| crystal | symmetry | system | theory | volume [Å³/atom] | observed |
|---|---|---|---|---|---|
| orthorhombic In2AlN3 | Imm2 | - | PBE | 14.2 | - |
| monoclinic ordered Hg0.5Zn0.5S | Cm | (010) in-plane biaxial strain of +1.5% | Stillinger-Weber (force field) | 22.7 | - |
| orthorhombic ordered Sn0.5Ge0.125Si0.375 | Pmm2 | - | PET-OMat-S (machine-learned potential) | 28.3 | - |
| tetragonal ordered Sn0.25Si0.25Ge0.5 | P-4m2 | -1% [100] uniaxial strain | PBE | 25.7 | - |
| TiP | P-6m2 | - | LDA | 14.9 | - |
| tetragonal MnO2 | P4_2nm | - | CHGNet 0.3.0 (machine-learned potential) | 9.8 | MnO2 (P42/mnm): volume = 9.26 Å³/atom (diffraction) |
| Cr2NiO3 | P-3m1 | - | PBE | 9.9 | - |
| tetragonal KScSn2O6 | P4/mmm | - | PBE | 13.2 | - |